First-principles data

formula & space group & system & theory & remark & result & experimental value \\
\hline
Ti$_2$MoSi(102) surface & Ama2, no. 40 & - & DFT (r2SCAN) & - & E$_{surf}$ 2.19 J m⁻² & - \\
BeCdGe$_2$As$_4$ & I$\bar{4}$, no. 82 & - & hybrid DFT (HSE06) & - & calculated electronic band gap 1.01 eV & - \\
NaInSb$_2$ & P2$_1$, no. 4 & - & derived from AMSET without the carriers' screening of phonons (r²SCAN's bands fitted to HSE06's, with spin-orbit coupling), and from the phonons' Boltzmann equation (r²SCAN+rVV10) & - & dimensionless figure of merit at 600 K, optimized over hole concentration, with the phonon thermal conductivity scaled from 300 K 1.14 & - \\
Ba$_2$GaPSe$_2$ & Pnma, no. 62 & - & DFT (r2SCAN) & - & net spin moment 0.00 Bohr magnetons per atom & - \\
YbHg$_2$ & P6/mmm, no. 191 & - & DFT (PBEsol) & - & heat of formation -0.53 eV per atom & - \\
LiAlS$_2$ & I$\bar{4}$2d, no. 122 & temperature: 300 & Boltzmann equation in PET-MAD, on a structure that the potential relaxed and DFT didn't & - & direction-averaged lattice thermal conductivity at 300 K from the phonon BTE with a machine-learning interatomic potential 19.74 W/(m·K); BTE-calculated κ$_{latt}$ in the direction of easiest heat flow at 300 K (ML interatomic potential) 23.27 W/(m·K); lowest principal lattice thermal conductivity (LTC) at 300 K from a phonon BTE calculation with a machine learning potential (MLP) 17.97 W/(m·K); anisotropy factor κ$_{lat}$(max)/κ$_{lat}$(min) at T = 300 K from the BTE with MLIP force constants 1.29; average isotopically pure lattice thermal conductivity at 300 K (BTE, machine-learning potential) 20.05 W/(m·K); MLIP-predicted mean relative line width of the phonon modes at 300 K from the Peierls-Boltzmann equation 0.78 % & - \\
Tl3Al5As8 & P-4 & - & r²SCAN+rVV10 & - & elastic shear modulus 35 GPa; Young's modulus of elasticity 89 GPa & - \\
Mg$_2$ScS$_3$(10$\bar{1}$8) surface & P6$_3$/mmc, no. 194 & - & r²SCAN+rVV10 & - & work function φ 2.84 eV & - \\
CsAuP & Cmce, no. 64 & - & r²SCAN+rVV10 & - & compression modulus 27 GPa & - \\
Cs$_2$GeCl$_2$F$_2$ & Pnma, no. 62 & - & r²SCAN+rVV10 & - & net spin moment 0.00 Bohr magnetons per atom & - \\
Sr$_2$YbMgSi$_2$O$_8$ & P2$_1$/c, no. 14 & - & DFT (r2SCAN) & - & density ρ 5.30 g/cc; cohesion energy 6.04 eV per atom & - \\
RbTaN2 & Pna21 & temperature: 300 & hybrid DFT (HSE06) & - & lattice thermal cond. κ$_{latt}$ ∥ c (T = 300 K, HSE06, Boltzmann eq.) 1.40 W/(m·K) & - \\
LiNbWO6 & R3 & - & r²SCANh & - & net spin moment 0.00 Bohr magnetons per atom & - \\
MgHf$_3$B$_8$(0001) surface & P6/mmm, no. 191 & - & DFT (r2SCAN) & - & work function φ 3.33 eV & - \\
MnPtO4 & P2/m & (10-2) surface & DFT (r2SCAN) & may be polar & E$_{surf}$ 1.53 J m⁻² & - \\
Ge(BO$_3$)Cl & P2$_1$3, no. 198 & - & hybrid DFT (HSE06) & - & calculated E$_g$^dir 6.63 eV; density ρ 2.22 g/cc; formation energy ΔE$_{cp}$ relative to the most competing phases 8 meV per atom & - \\
Pt$_{16}$Sn$_{16}$S$_{15}$ & R3, no. 146 & - & DFT (r2SCAN) & - & heat of formation -0.61 eV per atom & - \\
ordered YW$_{0.5}$Mo$_{0.5}$B$_4$ & Pmc2$_1$, no. 26 & - & DFT (r2SCAN) & - & density ρ 7.11 g/cc; formation energy ΔE$_{cp}$ relative to the most competing phases -1 meV per atom; cohesion energy 6.60 eV per atom & - \\
YCu$_3$Te$_3$ & R$\bar{3}$, no. 148 & - & DFT (r2SCAN) & - & atomic volume 23.9 Å³ per atom & - \\
ScAlF$_6$(01$\bar{1}$2) surface & R$\bar{3}$, no. 148 & - & DFT (r2SCAN) & - & VBM depth below vacuum 10.41 eV & - \\
LiInP$_2$ & P$\bar{4}$2$_1$m, no. 113 & - & G0W0 with spin-orbit coupling & - & calculated electronic band gap 1.85 eV & - \\
ordered W$_{0.875}$Mo$_{0.125}$Te$_2$ & Pm, no. 6 & - & r²SCAN+rVV10 & without scattering by electrons; metallic, and in good metals electrons carry most of the heat; the lattice part leaves out scattering by electrons, so may be too high & κ$_{ph}$,a (300 K, r2SCAN BTE) 14.26 W/(m·K); b-axis κ$_l$ at T = 300 K obtained by solving the BTE with the r²SCAN functional 11.33 W/(m·K); lattice thermal conductivity along [001] at 300 K obtained by solving the BTE with r2SCAN force constants 0.86 W/(m·K); isotopically pure average lattice thermal conductivity at 300 K (r2SCAN, BTE) 9.00 W/(m·K); κ$_L$ along the highest-κ direction at 300 K (r2SCAN, BTE) 14.26 W/(m·K) & - \\
K$_2$ZnMo$_2$O$_8$ & P$\bar{4}$, no. 81 & gap: G0W0 & the Bethe-Salpeter equation (on r²SCAN's bands, from G0W0's gap) & - & calculated energy of the lowest optically active exciton (with E$_g$ from G0W0) 4.84 eV & - \\
InGa$_2$N$_3$ & Cc, no. 9 & - & r²SCANh & - & ε$_∞$ 5.75; lowest optical phonon frequency at Γ 112 cm⁻¹; ω$_{max}$(Γ) with LO–TO splitting 725 cm⁻¹ & InGa2N3 (alloy, P63mc): electronic permittivity = 5.48 (film, NIR-UV spectroscopic ellipsometry) \\
Mo3N4 & Pnnm & - & DFT (r2SCAN) & - & net spin moment 0.00 Bohr magnetons per atom & - \\
RbCuHfS$_3$ & Cmcm, no. 63 & temperature: 900, bands: hse06, carriers: electrons, doping: 19 & AMSET without the carriers' screening of phonons (r²SCAN's bands fitted to HSE06's, with spin-orbit coupling) & - & thermoelectric power from AMSET for 10¹⁹ electrons/cm³ at 900 K -519 μV K⁻¹; maximum n-type power factor at 900 K (AMSET) 8.0 μW/(cm K²); (S²σ)_max along the best-performing axis (n-type, T = 900 K, AMSET) 23.4 μW/(cm K²); n-type power factor anisotropy at 900 K (AMSET, best-axis peak over worst-axis value at the same doping) 888.3; peak dimensionless figure of merit for electron carriers at 900 K with an assumed phonon thermal conductivity κ$_{ph}$ 0.52 & - \\
Rb8In27Sb19 & C2 & - & r²SCAN+rVV10 & - & elastic shear modulus 15 GPa; Young's modulus of elasticity 40 GPa & - \\
CaAg2Si2 & P4/nmm & - & DFT (r2SCAN) & - & density ρ 5.37 g/cc; formation energy ΔE$_{cp}$ relative to the most competing phases 157 meV per atom; cohesion energy 3.58 eV per atom; DOS at the Fermi level 0.36 per eV per atom & - \\
CsIn(TeO$_3$)BrCl & P$\bar{1}$, no. 2 & - & hybrid DFT (HSE06) & - & calculated electronic band gap 4.61 eV & - \\
LiCu$_2$GaTi$_2$O$_8$ & Imm2, no. 44 & - & r²SCAN+U & - & lowest optical phonon frequency at Γ 93 cm⁻¹ & - \\
Na$_2$MgMnF$_6$ & R3, no. 146 & - & r²SCAN+U & without LO-TO splitting & highest Γ-point phonon frequency 487 cm⁻¹ & - \\
AlNOF$_4$ & Pc, no. 7 & - & hybrid DFT (HSE06) & - & calculated E$_g$^dir 4.60 eV & - \\